Calculated properties

| Crystal | Space group | System | experiment | Method | Computed band gap [eV] |
|---|---|---|---|---|---|
| PtSn₄ | #68 | (110)-oriented surface, film 8.5 angstroms in thickness | bulk PtSn4 (orthorhombic PtSn4 type, Ccce): band gap = 0 eV (metallic, no gap) | DFT-PBEsol | 0.00 |